We ran r2SCAN on Ga5AlAs2Sb4 [P3m1] and found that its lowest zone-centre optic mode frequency (negative when imaginary) is 32.66 cm⁻¹.
We ran PET-OMat-S (machine-learned potential) on Pb6S2TeSe3 [Cm] and found that its volume is 30 Å³ per atom.
We ran LDA on Rb2TiCl6 [P-3m1] (on the lattice of Cs2TiCl6) and found that its calculated smallest direct gap is 2.064 eV.
When Ru4RhAl5 [P4/mmm] is calculated with r2SCAN+rVV10, the formation enthalpy is -0.8 eV/atom.
We ran rSCAN on ordered Sr2Sb0.5As0.5 [Cmcm] (remark: doubtful: it includes the strain energy of another functional's geometry) and found that its alloy formation enthalpy from the I4/mmm parent compounds Sr2Sb and Sr2As is 14.80 meV per atom.
We ran GAM on Y3NiAl3Ge2 [P-62m] and found that its formation enthalpy is -0.5 eV/atom.
When zirconium tantalum niobium germanide (ZrTaNb2Ge2) [P4mm] is calculated with PBEsol, the D(E) averaged from about 0.4 eV below to about 0.4 eV above EF is 0.438 states/eV per atom and the maximum phonon frequency at Γ (simulation cell) is 311.2 cm⁻¹.
When tantalum zinc gallium germanide (TaZnGaGe) [I-4m2] is calculated with rMS-RPBEl, the D(E) averaged from about 0.2 eV below to about 0.2 eV above EF is 0.391 states/eV per atom and the average Fermi velocity is 4.505 10⁵ m/s.
When CdPb3S3Se [R3m] is calculated with r2SCAN (remark: without LO-TO splitting), the highest Γ-point phonon frequency is 274 cm⁻¹.
When Ca4TeSI2 [P2/m] is calculated with r2SCAN+D3(BJ)-ATM+SOC, the formation enthalpy is -1.8 eV/atom.
We ran HSE12 on intermetallic TiAgSn [P63/mmc] and found that its D(E) averaged from about 0.2 eV below to about 0.2 eV above EF is 0.484 states/eV per atom.
When indium vanadate [F-43m] is calculated with HSE06 (remark: without LO-TO splitting), the highest Γ-point phonon frequency is 1030 cm⁻¹. Experiment gives InVO4 (Cmcm) a highest zone-centre phonon of 918 cm⁻¹ (Raman).
We ran SG4 on B2 PdAl [Pm-3m] and found that its D(E) averaged from about 0.2 eV below to about 0.2 eV above EF is 0.318 states/eV per atom and its average Fermi velocity is 10.37 10⁵ m/s.
When In2Ga2PAs3 [Pmm2] is calculated with PBEsol, the volume is 25 Å³ per atom.
We ran PBEsol on magnesium lutetium cobalt oxide (MgLu2CoO6) [R-3] and found that its D(E) averaged from about 0.2 eV below to about 0.2 eV above EF is 0.501 states/eV per atom, its spin polarization near the Fermi level is -98.87 % and its largest on-site spin moment is 0.731 μB.
When intermetallic LaYCu2 [Amm2] (keeping the LaYPd2 lattice) is calculated with HISS, the D(E) averaged from about 0.2 eV below to about 0.2 eV above EF is 0.675 states/eV per atom and the average Fermi velocity is 3.418 10⁵ m/s.